Calculated properties

Within r2SCAN+U, cubic Rb2HgCoF6 [Fm-3m] is found to have a magnetization M of 0.00 μ_B/atom. Within r2SCAN+rVV10, Tl2WCl6 [I4/mmm] is found to have a mass density of 5.73 g/cm³ and a cohesive energy (E_coh) of 3.54 eV/atom. tetragonal Ti5MoSb2 [I4/mcm] was studied in r2SCAN, where its magnetization M equals 0.00 μ_B/atom. Within PBEsol+DMFT at 600 K with U = 12 eV, monoclinic Sr2NiTaO6 [C2/c] (u: 12.0, double counting: following, kelvin: 600) is found to have a magnetic-ion character at the poorer band edge in DMFT, set to 0 if gapless or if a wide band determines the gap of 0.0 %. Within r2SCAN, hexagonal TiPtGa [P6_3/mmc] (nonmagnetic calculation) is found to have an atomic volume of 15.2 Å³/atom. tetragonal Li2CuTaSe4 [P-42m] was studied in HSE06, where its calculated min. direct gap equals 3.23 eV, its mass density equals 4.21 g/cm³ and its formation energy with respect to competing phases equals 0 meV atom⁻¹. Within diffusion Monte Carlo on cohesion (with LDA's fixed nodes), alpha-Zr2N2S is found to have an E_coh (DMC) of 6.91 eV/atom. hexagonal RhIr2B3 [P6_3/mmc] was studied in r2SCAN, where its shear modulus μ equals 123 GPa and its tensile modulus equals 327 GPa. Within r2SCAN, hexagonal V2IrN [P-6m2] is found to have a ΔHf of -0.84 eV/atom. CrSi2N4 [P63/mmc] was studied in r2SCAN, where its atomic volume equals 9.9 Å³/atom. Within r2SCAN+rVV10, monoclinic Tl2HgO2 [C2/m] is found to have a mass density of 9.20 g/cm³, a formation energy with respect to competing phases of 34 meV atom⁻¹ and a cohesive energy (E_coh) of 2.81 eV/atom. triclinic Li2BeH(NH2)3 [P1] was studied in HSE06, where its ΔHf equals -0.51 eV/atom. Within PBE, tetragonal Cr5F14 [P4/m] is found to have a mass density of 3.10 g/cm³, a formation energy with respect to competing phases of 42 meV atom⁻¹ and a cohesive energy (E_coh) of 4.50 eV/atom. rhombohedral LaSc(BO3)2 [R-3c] was studied in r2SCAN, where its magnetization M equals 0.00 μ_B/atom. Within r2SCAN, tetragonal TaZn4 [P4/mmm] (nonmagnetic calculation) is found to have a mass density of 9.87 g/cm³, a cohesive energy (E_coh) of 2.84 eV/atom and a D(EF) of 0.24 per eV per atom. Within r2SCAN, trigonal CoCuSb2 [P-3m1] is found to have a ΔHf of 0.00 eV/atom. Within PBE, orthorhombic CrO(OH) [Pnma] is found to have a mass density of 4.27 g/cm³, a formation energy with respect to competing phases of 17 meV atom⁻¹ and a cohesive energy (E_coh) of 4.77 eV/atom. As measured, it has a density of 4.47 g/cm³ (bracewellite, single crystal). Within r2SCAN, NaSbTe2 [Cc] is found to have a ΔHf of -0.53 eV/atom. Within r2SCAN+rVV10, rhombohedral Th2SiTe2 [R-3m] is found to have a mass density of 7.22 g/cm³ and a cohesive energy (E_coh) of 5.55 eV/atom. Within r2SCAN, rhombohedral ScTi3O6 [R3] (remark: the magnetic order is undecided) is found to have a site magnetic moment (max.) of 0.78 μB, a Js of 0.32 T, an abs((N_↑ − N_↓)/(N_↑ + N_↓)) at EF of 98 % and a min(E_non-FM) − EFM of 3.5 meV per magnetic atom. orthorhombic Cs2MnO3 [Imma] was studied in r2SCAN+U, where its atomic volume equals 21.0 Å³/atom. Within r2SCAN, tetragonal KGdCu2F8 [I422] is found to have a site magnetic moment (max.) of 6.88 μB, a Js of 0.00 T and a min(E_non-FM) − EFM of -1 meV per magnetic atom. tetragonal VGeSb [P4/nmm] was studied in r2SCAN, where its atomic volume equals 17.3 Å³/atom. Within r2SCAN, trigonal Ti3Pt3Sn2Si [P3m1] is found to have an atomic volume of 18.8 Å³/atom. Within r2SCAN, tetragonal ordered Cs0.8K0.2F [I4/m] is found to have a magnetization M of 0.00 μ_B/atom. Within r2SCAN, LaZrSbO6 [P312] is found to have an atomic volume of 14.5 Å³/atom. Within PBE, tetragonal LaC2 [I4/mmm] is found to have an atomic volume of 17.1 Å³/atom. Experiment gives it a volume of 16.95 Å³/atom (diffraction). tetragonal ReF4 [I4/mmm] was studied in r2SCAN+rVV10, where its atomic volume equals 11.9 Å³/atom. Within PBE, orthorhombic Mn2NbSbO8 [Imm2] is found to have an atomic volume of 11.4 Å³/atom. Pb3Te2Br2 [R-3m] was studied in optB86b-vdW, where its calculated band-gap energy equals 1.28 eV. orthorhombic Lu2Te3 [Fddd] was studied in HSE06, where its calculated min. direct gap equals 1.24 eV. Within r2SCAN+rVV10, trigonal Na2Ni5Co2O14 [P-3] is found to have an atomic volume of 9.8 Å³/atom.